Calculated properties

When the (001) facet of Nb4GeSe8 (F-43m, No. 216) (5.2 Å film) is calculated with r2SCAN+SOC (remark: doubtful: it includes the strain energy of another functional's geometry), the surface energy is 0.33 J/m2. When a gallium-for-aluminum substitution in Nb6WAl (Pm-3, No. 200) (1 in 4) is calculated with PBEsol+DMFT, the max. long-lived d moment (PM state) is 0.072 μ_B and the instantaneous d-shell moment (maximum over sites) is 1.735 μ_B. We ran DFT (PBEsol) on a germanium-for-silicon substitution in cubic perovskite strontium metasilicate (1 in 8) and found that its ΔE_sub is 2.92 eV. We ran DFT (r2SCAN) on Sn2Pb3STe4 (Imm2, No. 44) and found that its ρ_calc is 7.128 g cm⁻³, its average nearest-neighbor distance is 3.007 Å, its lattice constant a is 4.497 Å, its cell length b is 22.46 Å, its cell parameter along the c axis is 6.463 Å and its avg. NN distance (Pb) is 2.954 Å. When Ca3Cu4 (R-3, No. 148) is calculated with rev-vdW-DF2, the DOS within ~0.4 eV of EF is 0.480 states/eV per atom. We ran DFT (PBEsol) on CuCo2As2O8 (P-1) (remark: without LO-TO splitting) and found that its highest-frequency Γ mode without LO–TO splitting is 783 cm^-1. We ran N12 on Ba3NiO4 (R-3c, No. 167) and found that its largest local spin magnetic moment μ_spin is 1.188 μ_B. When rock salt thorium mononitride (Fm-3m, No. 225) is calculated with DFT (r2SCAN), the lattice constant a is 5.169 Å, the ρ_calc is 11.83 g cm⁻³, the average nearest-neighbor distance is 2.584 Å and the minimum atomic pair distance r_min is 2.584 Å. Experimentally, ThN (Fm-3m) has a = 5.167 Å (X-ray diffraction) and a density of 11.9 g/cm³. When NbAu8 (I4/mmm, No. 139) is calculated with DFT (r2SCAN), the DOS within ~0.4 eV of EF is 0.633 states/eV per atom. When a neutral Sb vacancy in CuSnSbSe3 (P21/m) (24-atom cell) is calculated with hybrid DFT (HSE06), the calculated width of the largest electronic gap close to EF is 0.229 eV and the calculated HOMO-LUMO energy gap ΔEHL is 0.000 eV. We ran BEEF-vdW on a sulfur-for-selenium substitution (site 2 of 4) in Mo3VSe8 (Pmm2, No. 25) (3.12% S) and found that its DOS within ~0.4 eV of EF is 0.361 states/eV per atom. We ran hybrid DFT (HSE06) on the (010) facet of Fe2CoNi3 (Cmmm, No. 65) (5.2 Å film) and found that its calculated E_gap is 0.00 eV. When Pb substituting for In (next to 1 As and 3 Sb) in In3Ga2AsSb4 (P1) (1 in 9) is calculated with optB88-vdW (remark: doubtful: it includes the strain energy of another functional's geometry), the ΔE_sub is 0.69 eV. We ran MACE-MPA-0 (machine-learned potential) on the (001) surface of ZrPtSi2 (Cmcm) (3.9 Å film) and found that its surface energy is 1.43 J/m2. We ran DFT (r2SCAN) on V substituting for Ru in hcp Ru (P63/mmc) (1 in 36) and found that its lattice constant a is 2.702 Å, its cell parameter along the c axis is 4.264 Å, its average bond length at the dopant site (12 nearest neighbors) is 2.667 Å and its change in average atomic volume is -0.070 %. We ran SCAN+rVV10 on Pd substituting for Ag (13-fold site) in Ag2Cu (P4/nmm) (1 in 16) and found that its DOS within ~0.4 eV of EF is 0.279 states/eV per atom. When rock salt gallium(III) nitride is calculated with DFT (LDA), the calculated width of the largest electronic gap close to EF is 0.444 eV and the calculated HOMO-LUMO energy gap ΔEHL is 0.444 eV. When GaN (wurtzite, P63mc) is measured, the band gap is 3.42 eV. When S substituting for Se (next to 1 Cr, 3 Na and 2 Sc) in Na2ScCrSe4 (P2/m) (1 in 16) is calculated with DFT (r2SCAN), the lattice constant a is 6.617 Å, the cell length b is 3.834 Å, the cell parameter along the c axis is 7.193 Å, the average bond length at the dopant site (6 nearest neighbors) is 2.750 Å and the change in average atomic volume is -0.855 %. We ran DFT (PBEsol) on CsAuClF2 (C2/m) (remark: doubtful) and found that its electron effective mass is 5.77 mₑ. We ran DFT (r2SCAN) on Sr2IrAuIn4 (Amm2, No. 38) and found that its lattice constant a is 7.937 Å, its cell length b is 4.509 Å and its cell parameter along the c axis is 11.18 Å. We ran HISS on NiAgCu2In8 (C222, No. 21) and found that its DOS within ~0.4 eV of EF is 0.309 states/eV per atom. When Ca4Mg2As2BiSb (Cm, No. 8) is calculated with PET-OMAD-S+D3(BJ) (machine-learned potential), the transverse sound velocity vt of the polycrystalline aggregate is 2.461 km s⁻¹ and the elastic Debye temperature θD is 274.4 K. We ran MACE-MPA-0 (machine-learned potential) on NbV2Cr21 (C2/m) and found that its Voigt–Reuss–Hill shear modulus is 108.5 GPa, its E_Hill is 280.9 GPa, its highest Γ-point phonon frequency of the simulation cell is 344.1 cm^-1, its energy relative to the composition-weighted average of VCr7 and NbCr7 in their P4/mmm forms is 1.959 meV/atom, its Voigt-Reuss-Hill Poisson ratio ν_VRH is 0.294 and its longitudinal wave speed cL in a polycrystal is 7.154 km s⁻¹. We ran hybrid DFT (HSE06) on the (100) facet of CaMgSb (I4/mmm, No. 139) (4.4 Å film) and found that its ionization potential (IP) is 3.60 eV.